Simulation summary

According to HSE, CuZnInSe3 (Cm) (with the lattice vectors of CuZnGaSe3) has a calculated bandgap of 0.65 eV.
According to GGA-PBEsol, TaCoNi2 (I4/mmm) has a formation energy per atom of -0.31 eV/atom.
According to r2SCAN+D3(BJ), silver(II) fluoride (AgF2) (Cmce) ((010) plane strained biaxially by +1.5%, remaining dimensions unchanged) has an average nearest-neighbor distance of 2.088 Å, a minimum first-shell coordination distance d_min of Ag of 2.088 Å and a longest Ag bond length in the first coordination shell of 2.088 Å.
According to PBEsol+D3(BJ), CdGePAs (I2_12_12_1) has a calculated minimum vertical band gap of 0.206 eV.
According to HSE, BiSF (P4/nmm) has a calculated minimum vertical band gap of 2.407 eV.
At the r²SCAN level, Mg2Y3Sn (P-3m1) ((0001)-plane biaxial strain: +1.2%) shows a cell parameter a of 5.384 Å, a lattice parameter c of 6.519 Å, a ρ_calc of 4.404 g/cm3, an average nearest-neighbor distance of 3.191 Å, a minimum first-shell coordination distance d_min of Y of 3.160 Å and a longest Y bond length in the first coordination shell of 3.825 Å.
At the SG4 level, YAu5Al2 (I4/mmm) (on the lattice of YPd5Al2) shows a density of states within about 0.2 eV of the Fermi energy of 0.397 states/eV per atom.
At the HSE12s level, Ti3Ni4 (I4/mmm) (with the lattice vectors of Ti3Pd4) shows a calculated bandgap of 0.00 eV.
According to r²SCAN, Cs4Ag2PBi (Amm2) has a formation energy per atom of -0.42 eV/atom.
At the GGA-PBEsol level, Pb2MgSbBi (Cmc2_1) shows an isotropic shear modulus μ (Hill approximation) of 14.49 GPa, an E_Hill of 38.00 GPa, a νH of 0.311, a longitudinal sound speed in the polycrystalline material of 2.507 km/s, an aggregate shear-wave velocity VS of 1.314 km/s and a Debye temperature (elastic) of 140.1 K.
According to r²SCAN, lithium oxide (Li2O) (Pnma) ((100)-plane biaxial strain: -1.5%) has a calculated bandgap of 7.10 eV. Experiment gives unstrained Li2O (Fm-3m) a band gap of 8.0 eV.
According to HSE, Mg4Zn2S3Te3 (P3m1) has a CBM effective mass of 0.22 mₑ.